DFT results

Q: What does PBEsol give for CuAgBa2 [R3m, no. 160]?
A: The energy of formation is -0.12 eV per atom.

Task: estimate the N12 result for a (001)-oriented surface of FeHfGe [P4/nmm, no. 129] (thickness t = 6.2 Å) (remark: doubtful: it includes the strain energy of another functional's geometry).
Answer: surface energy 1.31 J/m²

Task: estimate the r2SCAN+D3(BJ) result for an As-on-Se substitution (site 4 of 4) in ZrSSe [P3m1, no. 156] (25% As doping) (remark: doubtful).
Answer: net spin moment of the cell 0.094 μB and largest spin moment on one atom 0.056 μB

Q: What does r²SCAN give for the (11-20) surface of RbKZn2P2 [P-3m1] (10.1 Å film)?
A: The electron affinity is 2.23 eV.

Task: estimate the PBEsol result for a Rb-on-Ba substitution (5-fold site) in YBa2O3F [P4/nmm, no. 129] (site fraction 1/8).
Answer: substitution energy 4.06 eV

Q: What does MS1 give for Mn2CsFrBr6 [P-6m2, no. 187] (remark: not the ground state; doubtful: it includes the strain energy of another functional's geometry)?
A: The energy of formation is -1.47 eV per atom.

Q: What does LDA give for GaInLa2 [P4/mmm, no. 123]?
A: The density of states within about 0.2 eV of the Fermi level is 0.668 states/eV per atom and the mean Fermi velocity is 3.206 10⁵ m/s.

Task: estimate the PBEsol result for a Zr-on-Sc substitution (11-fold site) in RuSc6P2 [P31m, no. 157] (site fraction 1/18).
Answer: density of states within about 0.4 eV of the Fermi level 0.964 states/eV per atom

Q: What does r²SCAN give for a (110)-oriented surface of ZnPtRhSc [F-43m, no. 216] (thickness t = 8.8 Å)?
A: The work function is 4.25 eV.

Q: What does r2SCAN+D3(BJ)-ATM give for a N-on-O substitution (site 1 of 4) in ScLiAs2O7 [C2, no. 5] (site fraction 1/21)?
A: The theoretical widest gap near the Fermi level is 2.856 eV and the theoretical gap between filled and empty levels is 1.731 eV.

Task: estimate the PBEsol result for Nb3S [Pm-3n, no. 223].
Answer: volume 15.6 Å³ per atom

Q: What does r²SCAN give for the (001) surface of Co3PtNi2 [I41/amd] (15.8 Å film)?
A: The theoretical band gap is 0.00 eV.

Q: What does r²SCAN give for AlGa4In3As8 [Amm2, no. 38]?
A: The lattice constant a is 8.242 Å, the lattice constant b is 8.235 Å and the lattice constant c is 11.70 Å.

Q: What does HISS give for a (100)-oriented surface of Al6P5Sb [C2, no. 5] (thickness t = 11.8 Å) (remark: doubtful: it includes the strain energy of another functional's geometry)?
A: The surface energy is 1.04 J/m².

Task: estimate the PBEsol result for K substituting for Eu (8-fold site) in Eu5Bi3 [P63/mcm] (1 in 20).
Answer: density of states within about 0.4 eV of the Fermi level 3.977 states/eV per atom, spin polarisation near the Fermi level 98.55 %, net spin moment of the cell 136 μB and largest spin moment on one atom 7.001 μB

Task: estimate the PBEsol result for a (110)-oriented surface of strontium stannate (SrSnO3) [Cmcm, no. 63] (thickness t = 6.1 Å).
Answer: theoretical band gap 1.90 eV
When bulk SrSnO3 (Pnma) is measured, the optical gap is 4.1 eV (roughly, an indirect gap, at an unstated temperature).

Task: estimate the r²SCAN result for a neutral missing In atom in In2FeY6 [P-62m, no. 189] (periodic cell with 27 atoms) (remark: doubtful: the cells may be in different spin or electronic states, so their differences needn't come from the stated change).
Answer: density of states within about 0.4 eV of the Fermi level 0.893 states/eV per atom, spin polarisation near the Fermi level 7.40 %, net spin moment of the cell 4.665 μB and largest spin moment on one atom 1.728 μB

Task: estimate the PBEsol result for a (100)-oriented surface of VYGe [P4/nmm, no. 129] (thickness t = 7.7 Å).
Answer: surface energy 1.73 J/m²

Task: estimate the r²SCAN result for an In-on-Sn substitution in Zr5BSn3 [P6_3/mcm, no. 193] (site fraction 1/12).
Answer: lattice constant a 8.553 Å, lattice constant c 5.833 Å, mean distance from the doped site to its 13 nearest neighbours 3.217 Å and change in volume per atom 0.173 %

Q: What does PET-MAD-S 1.6+D3(BJ) (machine-learned potential) give for Zn2Si2PSbAs2 [C2]?
A: The energy of formation is -0.21 eV per atom.

Q: What does MACE-MPA-0 (machine-learned potential) give for a neutral missing In atom (site 1 of 3) in Ga5In3P6As2 [R3m, no. 160] (supercell size: 48 atoms, reference: pure elements)?
A: The defect formation energy is 2.69 eV.

Task: estimate the GW (G0W0@r2SCAN) result for a Sn-on-Ti substitution (site 2 of 2) in Ti3La4O12 [R-3, no. 148] (site fraction 1/6).
Answer: theoretical widest gap near the Fermi level 4.915 eV and theoretical gap between filled and empty levels 4.915 eV
Experiment gives Ti3La4O12 (R-3) an optical gap of 3.9 eV (at an unstated temperature, from a diffuse-reflectance Tauc plot, on a powder).

Task: estimate the rev-vdW-DF2 result for OsOBrCl [C2/c, no. 15].
Answer: density of states within about 0.4 eV of the Fermi level 0.271 states/eV per atom and energy of mixing from OsOCl2 and OsOBr2 in the Immm structure 1.237 meV/atom

Q: What does PET-OMat-S (machine-learned potential) give for a neutral missing Al atom (12-fold site) in Al5RhTi [P4/mmm, no. 123] (supercell size: 28 atoms, reference: pure elements)?
A: The defect formation energy is 1.49 eV.